DFT results

A sheet of 1T-PtSe2 (P-3m1) (1 layer) was studied in DFT-r2SCAN, where its calculated smallest direct gap equals 1.770 eV. The (110) surface of ordered In0.5Al0.5As0.5Sb0.5 (No. 31) (3.7 Å thick) was studied in N12-SX, where its calculated smallest direct gap equals 2.443 eV. half-Heusler ScNiSb was studied in DFT-HSE06, where its calculated smallest direct gap equals 1.559 eV. The (010) surface of RbC (rubidium carbide) (No. 62) (7.0 Å thick) was studied in HISS+SOC, where its calculated smallest direct gap equals 3.525 eV. The (010) surface of Rb2AgNbS4 (rubidium silver niobium sulfide) (No. 70) (16.9 Å thick) was studied in HISS+SOC, where its calculated smallest direct gap equals 2.935 eV. Within rVV10, an isolated sheet of HfS2 (hafnium sulfide) (No. 166) (2 ML) is found to have a calculated smallest direct gap of 2.014 eV. A sheet of GeBiTe3 (P-31m) (2 layers) was studied in GW (G0W0 from r²SCAN), where its calculated smallest direct gap equals 1.708 eV. The (010) surface of BaSr5O6 (barium strontium oxide) (No. 12) (16.5 Å thick) was studied in DFT-r2SCAN, where its calculated smallest direct gap equals 2.140 eV. Within HISS, the (010) surface of SrSn2Se3 (strontium tin selenide) (No. 26) (11.0 Å thick) is found to have a calculated smallest direct gap of 1.857 eV. Within DFT-HSE06, the (010) surface of YbH2O2Cl (No. 11) (5.3 Å thick) (remark: doubtful; 4f levels left out) is found to have a calculated smallest direct gap of 5.841 eV. Experiment gives AgGaS2 (chalcopyrite, I-42d) a band gap of 2.73 eV (300 K). AgGaS2 (silver gallium sulfide) (No. 31) was studied in DFT-HSE06, where its calculated smallest direct gap equals 0.869 eV. Within DFT-r2SCAN, the (001) surface of SrGeN2 (No. 14) (7.9 Å thick) is found to have a calculated smallest direct gap of 1.719 eV. Within HISS, the (010) surface of Sr4SbBr5 (No. 12) (4.6 Å thick) is found to have a calculated smallest direct gap of 2.294 eV. Within DFT-r2SCAN, the (100) surface of BeCdSe2 (beryllium cadmium selenide) (No. 31) (11.7 Å thick) is found to have a calculated smallest direct gap of 2.518 eV. Within DFT-r2SCAN, the (11-20) surface of Hf2ZrSiC4 (No. 156) (7.0 Å thick) is found to have a calculated smallest direct gap of 1.165 eV. Within HSE06+D3, an isolated sheet of ordered Hf0.4Zr0.4Ti0.2Se2 (No. 8) (1 monolayer) is found to have a calculated smallest direct gap of 0.971 eV. A (100)-oriented slab of CuAsSe2 (thickness t ≈ 8 Å (ordered-cell indices), Sb substitution at the outermost As sites) was studied in DFT (LDA), where its calculated smallest direct gap equals 0.601 eV. Within DFT-HSE06, the (11-20) surface of SrMgSe2 (R-3m) (10.3 Å film) is found to have a calculated smallest direct gap of 2.335 eV. ordered Mg0.2Cd0.2Hg0.6Te (No. 44) was studied in AM05, where its calculated smallest direct gap equals 0.223 eV. Within r²SCAN+SOC, the (11-20) surface of Na2CdSTe (P3m1) (4.6 Å film) is found to have a calculated smallest direct gap of 2.420 eV. Experimentally, LaOBr (P4/nmm) has a band gap of 5.35 eV (powder, diffuse reflectance). Within HSEsol, LaOBr (No. 129) is found to have a calculated smallest direct gap of 5.220 eV. Within HISS, a (11-20)-oriented slab of K2CuCoH6 (potassium copper cobalt hydride) (thickness t ≈ 11 Å (ordered-cell indices), Cl substitution at the outermost H sites) is found to have a calculated smallest direct gap of 2.250 eV. The (010) surface of ordered Mg0.5Cd0.5S0.75Se0.25 (No. 8) (10.3 Å thick) was studied in sX-LDA, where its calculated smallest direct gap equals 2.771 eV. Within DFT-HSE06, the (100) surface of Hg3STe2 (No. 36) (13.4 Å thick) is found to have a calculated smallest direct gap of 1.135 eV.